PET-OMAD-S (machine-learned potential) predicts that Br1 Cs2 P1 Pb1 (Cmmm, No. 65) has a volume of 41.1 A^3/atom.

rigid-ion Morse (force field) gives Ba2 O6 Ti1 Zr1 (Pmm2, No. 25) ((001) plane strained biaxially by -2%) (remark: doubtful) a volume of 13.5 A^3/atom.

r²SCAN gives Li1 Mg1 Pt1 Sn1 (F4̄3m, No. 216) a volume of 16.8 A^3/atom. In experiments on it, the volume is 16.36 Å³/atom (diffraction).

PBEsol gives Ba2CuWO6 (P4/mmm) (P4/mmm order with 33% unlike pairs) a volume of 13.8 A^3/atom. When Ba2CuWO6 (I4/m) is measured, the volume is 13.37 Å³/atom (diffraction).

r²SCAN gives Pb7 S4 Se4 Sn1 (Cmmm, No. 65) ((100) plane strained biaxially by -1.5%) a volume of 27.1 A^3/atom.

PBEsol predicts that CuAsTe2 (R-3m) has a volume of 22.2 A^3/atom.

optB88-vdW predicts that Sb2 Se2 Te1 (R3m, No. 160) has a volume of 30.4 A^3/atom. When it is measured, the volume is 28.79 Å³/atom (diffraction).

WC predicts that Ba1 Bi1 Cu1 (P6₃/mmc, No. 194) (pressurized to 1 GPa) has a volume of 28.8 A^3/atom. In the lab, Ba1 Bi1 Cu1 (P63/mmc) at ambient pressure shows a volume of 30.43 Å³/atom (diffraction).